Ca2Bi in I4/mmm; PET-OMAD-S (machine-learned potential); atomic volume: 32.0 Å³ per atom [experiment: volume 30.71 Å³/atom (diffraction)]
ZrSeTe, 2D slab, untwisted bilayer, Te facing a hollow of the other layer; PBE+D3(BJ) (remark: doubtful: the smearing may have much effect on the result); IP: 5.27 eV
PdRh in R-3m, 1 + 1 superlattice; AM05; atomic volume: 14.0 Å³ per atom
titanium(IV) selenide, 2D slab, parallel bilayer, Se-on-Ti stacking; DFT-LDA; work function Φ: 5.63 eV